{"compound": "AuBiTe", "space_group": "No. 15", "method": "DFT (r2SCAN)", "Hill shear modulus [GPa]": 18.08, "E_VRH [GPa]": 45.36, "isotropic Poisson ratio (VRH)": 0.254, "longitudinal acoustic velocity (polycrystalline average) [km/s]": 2.341, "transverse wave speed c_T in a polycrystalline solid [km/s]": 1.344}
{"compound": "Ge2H12B2N2", "space_group": "P21/c", "method": "rVV10", "mean atomic volume [A^3/atom]": 10}
{"compound": "TaZnGa2", "space_group": "P4/mmm", "method": "DFT (r2SCAN)", "electronic DOS in a window of about ±0.2 eV centered on the Fermi energy [states/eV per atom]": 0.463}
{"compound": "C6H8N2O3", "space_group": "No. 15", "observed": "volume 9.15 Å³/atom (120 K, diffraction)", "method": "r2SCAN+D3(BJ)", "mean atomic volume [A^3/atom]": 9}
{"compound": "Mg3PN3", "space_group": "No. 194", "method": "DFT-PBEsol", "bulk modulus B [GPa]": 101}
{"compound": "AlGaTeSSe", "space_group": "No. 7", "method": "DFT-PBEsol", "CBM effective mass [m0]": 0.62}
{"compound": "C3H5N5", "space_group": "No. 14", "system": "under 2 GPa pressure", "method": "PET-OMat-S+D3(BJ) (machine-learned potential)", "lowest zone-centre optic mode frequency (negative when imaginary) [cm⁻¹]": 60.49}
{"compound": "TiRuAl5", "space_group": "No. 123", "method": "PET-OMAD-S (machine-learned potential)", "mean atomic volume [A^3/atom]": 16}